Computed values

Crystal  Symmetry  Case  experimental value  Theory  Remark  Result
MnTe  P63/mmc  -1.5% biaxial strain in the (0001) plane, other dimensions held  MnTe (P63/mmc): ordered moment 4.62 μB (for Mn, at 2 K, by neutron diffraction, on a single crystal)  GGA-PBE  -  largest on-site spin moment 4.462 μ_B; strain energy 4.292 meV/atom; half-trace of the in-plane stress tensor (compression negative) -1.851 GPa
MnSr3Sb2O9  P63/mmc  -  -  PBE+U  -  largest on-site spin moment 4.560 μ_B
VAg2AsO6  P-1  -  -  PBE+U  -  largest on-site spin moment 0.000 μ_B
layered perovskite MnK2F4  -  (001) plane strained biaxially by -0.5%  unstrained MnK2F4 (K2NiF4 type, I4/mmm): ordered moment 4.54 μB (single crystal, for Mn, 4.2 K, neutron scattering)  GGA-PBEsol  -  largest on-site spin moment 4.055 μ_B; strain energy 0.202 meV/atom; half-trace of the in-plane stress tensor (compression negative) -0.412 GPa
Al2GaNi9  P4/mmm  uniaxial [100] strain of +3%, laterally clamped  -  LDA  -  largest on-site spin moment 0.155 μ_B; strain energy 7.751 meV/atom; uniaxial tensile stress (negative in compression) 7.889 GPa
TcMnBa2O6  I4/mmm  -  -  PBE+U  -  largest on-site spin moment 4.550 μ_B
CrAgSeTe  R3m  (0001) plane strained biaxially by +3%  -  MS2  -  largest on-site spin moment 2.773 μ_B
tetragonal perovskite MnCaO3  -  -  MnCaO3 (perovskite, Pnma): ordered moment 2.6 μB (for Mn, neutron diffraction)  GGA-PBE  -  largest on-site spin moment 2.541 μ_B
rock-salt CrN  -  -  ordered moment 2.4 μB (for Cr, in the orthorhombic phase below the Néel point, by neutron diffraction)  HSE03  not the ground state  largest on-site spin moment 2.809 μ_B
NiMnB3O7  Cmme  -  -  PBE+U  -  largest on-site spin moment 4.690 μ_B
CdMnSe2  Pm  +3% biaxial strain in the (100) plane  -  AM05  -  largest on-site spin moment 4.171 μ_B
Ag2Ni6LiF18  P321  -  -  r²SCAN  -  largest on-site spin moment 1.790 μ_B
RbNiHfF7  Cmcm  -  -  r²SCAN  -  largest on-site spin moment 1.790 μ_B
CrLiGe3O8  Pc  -  -  PBE+U  -  largest on-site spin moment 2.910 μ_B
Cr3Ti2Si  P63/mmc  -  -  GGA-PBE  -  largest on-site spin moment 0.000 μ_B
Al2CoF9  Cmcm  -  -  PBE+U  -  largest on-site spin moment 3.270 μ_B